When the point defect Cr(Ti) (7-fold site) in Ti5Se4 (I4/m) (1 out of 15) is calculated with HSE (remark: doubtful: it includes the strain energy of another functional's geometry), the substitution energy is 2.41 eV.
We ran r²SCAN on the point defect Au(Pd)^{0} in Zr2PdAu (P4/mmm) (calculated in a cell of 32 atoms) and found that its density of states within about 0.4 eV of the Fermi level is 0.962 states/eV per atom.
When PdAl (P213) is calculated with GGA-PBEsol, the density of states within about 0.4 eV of the Fermi level is 0.272 states/eV per atom.
We ran HSE on NaLuPo2 (11-20) (R-3m) (film 4.4 angstroms in thickness) and found that its mean distance to the nearest neighbour is 3.030 Å, its distance between the film's outermost nuclei is 2.950 Å and its shortest distance between two atoms is 2.981 Å.
We ran GGA-PBEsol on the point defect In(Ga)^{0} in In2Ga2SnO8 (C2/m) (39-atom cell, μi = μi(pure element)) and found that its formation energy is 0.84 eV.
We ran GGA-PBEsol on a neutral K interstitial in KFeMo2O8 (P-3m1) (36-atom cell, from the pure elements) and found that its formation energy is -2.62 eV.
We ran HSE on the point defect Fe(Co) in Rb2CoSe2 (Ibam) (1 out of 6) (remark: not the ground state) and found that its calculated widest gap near the Fermi level is 2.365 eV, its calculated gap between filled and empty levels is 2.365 eV, its net spin moment of the cell is 19 μB and its largest spin moment on one atom is 3.630 μB.
When the point defect Zr(Y) (site 1 of 2) in Y3C (Immm) (1 out of 27) is calculated with r²SCAN, the density of states within about 0.4 eV of the Fermi level is 1.006 states/eV per atom.
We ran r²SCAN on the point defect Sc(Y) (next to 12 Cu, 1 Ga and 3 Y) in Y3Cu8Ga (Cm) (1 out of 9) and found that its density of states within about 0.4 eV of the Fermi level is 0.517 states/eV per atom.
When Sc5Au4In (101) (P4/mmm) (film 13.2 angstroms in thickness) is calculated with HISS (remark: doubtful: it includes the strain energy of another functional's geometry), the surface energy is 1.48 J/m2.
In the lab, Li2ZnSi (P63/mmc) shows a = 4.246, c = 8.224 Å (X-ray diffraction). We ran r²SCAN on Li2ZnSi (P6_3/mmc) and found that its lattice constant a is 4.186 Å, its lattice constant c is 8.229 Å, its density is 2.854 g/cm³, its mean distance to the nearest neighbour is 2.573 Å and its shortest distance between two atoms is 2.417 Å.
When Co4Pt4Ni (I4/mmm) is calculated with GGA-PBEsol (remark: without LO-TO splitting), the highest zone-center phonon frequency is 245 cm-1.
When the point defect N(i)^{0} in Ti5Ir3 (P6_3/mcm) (32-atom cell, μi = μi(pure element)) is calculated with LDA (remark: doubtful: it includes the strain energy of another functional's geometry), the formation energy is -4.18 eV.
When the point defect F(O) (next to 1 Cu and 2 W) in CuGaW2O8 (C2/c) (1 out of 32) is calculated with HSE (remark: doubtful), the calculated widest gap near the Fermi level is 0.980 eV.
When the point defect Fe(Ti) (site 2 of 2) in Zr4Ti3N7 (P-1) (1 out of 6) is calculated with BEEF-vdW (remark: doubtful: it includes the strain energy of another functional's geometry), the substitution energy is 4.35 eV.
We ran GGA-PBEsol on BaRu2O8 (110) (C2/m) (film 9.4 angstroms in thickness) and found that its surface energy is 0.04 J/m2.
We ran r2SCAN+rVV10 on the point defect Sb(Te) (site 6 of 6) in Cd5Zn2STe6 (P1) (1 out of 12) and found that its calculated widest gap near the Fermi level is 1.040 eV and its calculated gap between filled and empty levels is 0.000 eV.
We ran r²SCAN on AuCu4Sn (F-43m) and found that its lattice constant a is 6.973 Å.
We ran PET-OMAD-S (machine-learned potential) on Pd7InGe2 (100) (I4/mmm) (film 6.0 angstroms in thickness) and found that its surface energy is 1.47 J/m2.
When Ta4NbV3W4Mo4 (Amm2) is calculated with PET-MAD-S 1.6 (machine-learned potential), the bulk modulus is 182 GPa.
We ran r²SCAN on SrCaTe4 (P4/nbm) and found that its mean electron effective mass is 0.41 m_e.
We ran r²SCAN on layered perovskite NaLaTiO4 (100) (film 7.5 angstroms in thickness) and found that its electron affinity is 1.79 eV.
We ran GGA-PBEsol on SrCaNb2O6 (I-42m) and found that its formation energy is -2.89 eV/atom.
When Pd2B (Pnnm) is calculated with r2SCAN+SOC, the density of states within about 0.4 eV of the Fermi level is 0.251 states/eV per atom.
We ran HSE on Mg2LaAu4Zn (11-20) (R-3m) (film 9.0 angstroms in thickness) and found that its density of states within about 0.2 eV of the Fermi level is 0.477 states/eV per atom.
When Zr substituting for Hf (14-fold site) in Hf4O (C2/c) (1 in 24) is calculated with r²SCAN, the substitution energy is -0.06 eV.
We ran GGA-PBEsol on Sc substituting for Zr in ZrGaAl2 (P4/mmm) (1 in 8) and found that its density of states within about 0.4 eV of the Fermi level is 0.423 states/eV per atom.
When the point defect Pd(Fe)^{0} (site 1 of 4) in Fe15Pd (Pm-3m) (calculated in a cell of 32 atoms) is calculated with N12, the density of states within about 0.4 eV of the Fermi level is 0.923 states/eV per atom, the spin polarisation near the Fermi level is -19.20 %, the net spin moment of the cell is 74.03 μB and the largest spin moment on one atom is 2.600 μB.
When the point defect S(P) in Ga4PAsSb2 (I-4) (1 out of 4) is calculated with SevenNet-l3i5 (machine-learned potential), the substitution energy is 0.09 eV.
When K2PtTeSe (C2/m) is calculated with HSE, the volume is 30.3 Å³/atom.
When the point defect W(Hf) in Hf2Si (dihafnium silicide) (I4/mcm) (1 out of 16) is calculated with GGA-PBEsol, the density of states within about 0.4 eV of the Fermi level is 0.435 states/eV per atom.
We ran r²SCAN on Ga substituting for Ge in AgCuHgGeTe4 (I-4) (1 in 4) and found that its substitution energy is -0.79 eV.